DFT results

(0001) TaRh3 surface (No. 194), 4.4 Å thick film
functional: r2SCAN
work function Φ: 4.86 eV

(001) BaNiSb surface (No. 198), 13.6 Å thick film
functional: vdW-DF3-opt2
work function Φ: 3.31 eV

ZrInSb2 (Amm2), (010) surface, 7.9 Å film
functional: SCAN+rVV10
work function Φ: 4.48 eV

(001) Au5Zn2Al2 surface (No. 12), 10.4 Å thick film
functional: HSE06
work function Φ: 4.47 eV

(100) EuCoGe3 surface (No. 107), 4.2 Å thick film
functional: HSE06
work function Φ: 4.12 eV

(010) iridium monosilicide surface (No. 14), 11.4 Å thick film
functional: HISS
work function Φ: 4.79 eV
observed: IrSi (Pnma): work function = 5.08 eV (photoemission in UHV)

Zr2TiPdTe8, sheet
functional: LDA
remark: doubtful
work function Φ: 5.01 eV

(11-20) NiTeS2 surface (No. 166), 3.4 Å thick film
functional: r2SCAN-L
work function Φ: 5.44 eV

RuRh4Pt4, slab model of the (100) surface, ~8 Å thick, indexed on the ordered crystal's axes
functional: vdW-DF3-opt1
work function Φ: 5.11 eV

(010) NbWAl6 surface (No. 12), 5.8 Å thick film
functional: r2SCAN
work function Φ: 4.37 eV

Y2PtTe, slab model of the (11-20) surface, about 10 Å thick, orientation given in the ordered crystal's axes, with tin in place of the outermost platinum
functional: HSEsol+SOC
work function Φ: 3.93 eV

(100) SrPtAgGa2 surface (No. 129), 6.6 Å thick film
functional: r2SCAN
work function Φ: 3.66 eV

(100) MgLaIrGe2 surface (No. 119), 10.4 Å thick film
functional: r2SCAN+SOC
work function Φ: 3.72 eV

Au2InSn, slab model of the (11-20) surface, about 8 Å thick, orientation given in the ordered crystal's axes, with aluminum in place of the outermost indium
functional: HSE03
work function Φ: 4.61 eV

(10-10) Y3Cu2In3 surface (No. 189), 12.9 Å thick film
functional: PBEsol
work function Φ: 3.43 eV

(101) ScAgAs2 surface (No. 129), 10.7 Å thick film
functional: HSE06
work function Φ: 3.29 eV

(100) TiCoGe2 surface (No. 129), 7.4 Å thick film
functional: PBEsol
work function Φ: 4.37 eV

Ca2Pd (P-62m), (10-10) surface, 20.5 Å film
functional: HSE03+SOC
remark: doubtful: this k-mesh is coarse for a metal
work function Φ: 2.58 eV

CrRh2 (P-62m), (10-10) surface, 12.2 Å film
functional: r2SCAN
remark: doubtful
work function Φ: 4.77 eV

(11-20) In2AuCoSb2 surface (No. 166), 4.4 Å thick film
functional: HSE06
work function Φ: 4.37 eV

HfPdSi (P-62m), (10-10) surface, 13.2 Å film
functional: HISS
work function Φ: 4.27 eV

(10-10) CaSbF6 surface (No. 148), 8.7 Å thick film
functional: HSE06
work function Φ: 6.08 eV

(110) Nb3Ir4Zn surface (No. 123), 10.1 Å thick film
functional: PBEsol
work function Φ: 4.69 eV

WMo2ReSe8 (No. 6), 2D sheet, layer count 2
functional: rev-vdW-DF2
work function Φ: 3.95 eV

(11-20) BaIrGaO6 surface (No. 149), 7.8 Å thick film
functional: PBEsol
work function Φ: 5.75 eV

(110) TaFe surface (No. 221), 4.3 Å thick film
functional: r2SCAN
remark: doubtful
work function Φ: 4.46 eV

(100) HfCuSi2 surface (No. 129), 3.7 Å thick film
functional: r2SCAN+SOC
work function Φ: 4.02 eV

(001) Ti3Ta2C4 surface (No. 12), 19.6 Å thick film
functional: PBEsol
work function Φ: 3.81 eV

Zr8Bi (I4/mmm), (001) surface, 4.2 Å film
functional: SOGGA
work function Φ: 3.56 eV

(100) Mn3Co surface (No. 139), 6.9 Å thick film
functional: PBEsol
remark: doubtful
work function Φ: 4.05 eV

YScCu2Ga2 (P-3m1), (11-20) surface, 8.5 Å film
functional: HSE12
work function Φ: 4.10 eV

(001) trinickel phosphide surface (No. 63), 9.9 Å thick film
functional: HISS
work function Φ: 4.36 eV